Calculated properties

We ran PET-MAD-S 1.6 (machine-learned potential) on Fr2KGaCl6 (space group Fm-3m) and found that its formation energy is -1.95 eV per atom.

When FeAu₃C₆N₆ (space group P3̄1m, #162) is calculated with WC, the magnetic moment is 0.03 μB per atom.

We ran PBEsol on CeRu₂As₂ (space group I4/mmm, #139) and found that its lattice constant a is 4.142 Å, its lattice constant c is 10.21 Å, its density is 9.332 g/cm³, its mean distance to the nearest neighbour is 2.577 Å, its shortest distance from Ru to its first shell of neighbours is 2.421 Å and its longest distance from Ru to its first shell of neighbours is 2.421 Å. Experiment gives CeRu2As2 (I4/mmm) a = 4.17, c = 10.387 Å (300 K, powder XRD).

We ran MVS on Y₃P₂Bi (space group P3̄m1, #164) (pressure: 4 GPa) and found that its density of states within about 0.4 eV of the Fermi level is 0.198 states/eV per atom.